Rh2Pt4Pd9Cs2Te30 in P-31m, no. 162, (0001) face by DFT-r2SCAN → OH adsorption energy using the regularized-restored SCAN (r²SCAN) functional 0.48 eV, OOH adsorption energy using the regularized-restored SCAN (r²SCAN) functional 3.51 eV, r2SCAN adsorption energy difference (OH minus OOH) -3.03 eV
Zn3Ru in P63/mmc, no. 194, (0001) face by RPBE → RPBE adsorption energy of S -0.94 eV
α-SnSe, NM calculation by r²SCAN+rVV10 → ρ 6.04 g/cm3, energy of cohesion 3.56 eV/atom [measured: SnSe (Pnma): cohesive energy 619 kJ/mol (heats of formation); SnSe (orthorhombic distorted rock salt, Pnma): density 6.18 g/cm³ (300 K)]
CuGeSbTe in R3m, no. 160 by r²SCAN+rVV10 → shear modulus μ 24 GPa, E-modulus 64 GPa
GaTeI in Pnma, Zn on Ga's site by the study of a defect (r²SCAN+rVV10, against HSE06's band edges, with one trapped carrier's self-interaction removed) → formation energy of the defect with the Fermi level at mid-gap, under growth conditions that favour it 0.25 eV, acceptor-related emission peak energy 1.28 eV
HgAlSiO5H in Pnma, no. 62 by a fit to the RPA's screening (on r²SCAN's bands) → inverse screening length 1.45 Å⁻¹
Ba2InSb2F in P212121 by DFT-HSE06 → computed energy gap 1.6 eV
zinc-blende CdO by r²SCAN+rVV10 → volume per atom 16 A^3/atom [measured: CdO (Fm-3m): volume 12.95 Å³/atom (diffraction)]
Sn8PtSr7O24 in P4mm, no. 99 by a learned potential, Reuss's bound at 300 K, on a structure that the potential relaxed and DFT didn't → bulk modulus in the Reuss approximation at 300 K computed with a machine-learned force field 159.3 GPa
Pd4LaBaGeSi3 in P4/mmm, no. 123, (001) face, alternative termination by DFT-r2SCAN → E_surf 0.8 J m⁻²
LaPdGa in Pnma by DFT-r2SCAN → E_f -0.9 eV/atom
CoMn2O6 in P-31m by r²SCAN+U+rVV10 → computed energy gap 1.6 eV
geikielite (MgTiO3) in R-3 by DFT-r2SCAN → surface energy weighted by Wulff facet area fractions 1.28 J m⁻², relative area of the most exposed facet family in the Wulff construction 35 %, equilibrium crystal shape (ECS) flatness 1.3, elongation of the equilibrium crystal shape 1, Wulff shape sphericity Ψ 0.94, E_f of a 5 nm nanoparticle -3.136 eV/atom
PtCo in P4/nmm, no. 129 by DFT-r2SCAN → E_f -0.1 eV/atom [measured: PtCo (P4/mmm): formation enthalpy -25 kJ/mol (thermochemical compilation)]
Hf15NiO32 in P1, no. 1 by DFT-r2SCAN → shear modulus μ 101 GPa, E-modulus 262 GPa
Ga3AsTe2Se in Pmm2 by r²SCAN+rVV10 → net spin moment 0.0 μB/atom
Cs10Ge4Te3 in R3m, no. 160 by r²SCAN+rVV10 → ρ 4.19 g/cm3, decomposition energy (negative if stable) 35 meV atom⁻¹, energy of cohesion 2.65 eV/atom
Ru2Ca2BaO7 in Cmc21, no. 36 by DFT-r2SCAN → volume per atom 13 A^3/atom
InScS2 in P63/mmc, no. 194 by DFT-HSE06 → computed smallest valence-to-conduction band separation at the same k-point 2.21 eV, bandgap calculated with spin–orbit coupling (SOC) 0.90 eV
ScTiRu4Al4 in Cmmm by DFT-r2SCAN → shear modulus μ 102 GPa, E-modulus 259 GPa
Na11Sb3S16 in P1, no. 1 by DFT-r2SCAN → bulk elastic modulus 17 GPa
Sn3ZnO7 in P63, no. 173 by the study of doping limits (r²SCAN, against HSE06's band edges) → Fermi-level limit for hole doping, measured upward from the top of the valence band 2.02 eV, EC − EF at the n-type doping limit 0.12 eV
Ga2Be4Th5Si5 in P-6m2, no. 187 by DFT-r2SCAN → ρ 7.70 g/cm3, decomposition energy (negative if stable) 42 meV atom⁻¹, energy of cohesion 5.23 eV/atom, Fermi-level density of states 0.21 per eV per atom
Nb5Ni6Sn6 in Cm by DFT-r2SCAN → net spin moment 0.0 μB/atom
T′-phase CuPr2O4 by r²SCAN+U+rVV10 → volume per atom 14 A^3/atom [measured: volume 13.69 Å³/atom (diffraction)]
Zr2Pm2O7 in P21, no. 4 by DFT-r2SCAN → ρ 6.43 g/cm3, decomposition energy (negative if stable) 17 meV atom⁻¹
Tc8NiPd in Amm2 by DFT-r2SCAN → volume per atom 14 A^3/atom
ZnInGaO4 in P2/m by r²SCAN+rVV10 → ρ 6.44 g/cm3, decomposition energy (negative if stable) 14 meV atom⁻¹, energy of cohesion 4.62 eV/atom [measured: ZnInGaO4 (R-3m): density 6.1 g/cm³ (single crystal, epitaxial film, X-ray reflectivity)]
TaNiYCaO6 in Pc, no. 7 by r²SCAN+U → ρ 6.59 g/cm3, decomposition energy (negative if stable) 5 meV atom⁻¹
ScGa5B6O18 in P-3, no. 147 by DFT-r2SCAN → bulk elastic modulus 208 GPa
ZnCo4FeSi2 in P4/mmm, no. 123, (100) face, slab: large by RPBE → RPBE adsorption energy of H -0.64 eV
Ru3Mg in P-3m1, no. 164, (0001) face by DFT-r2SCAN → E_surf 0.8 J m⁻²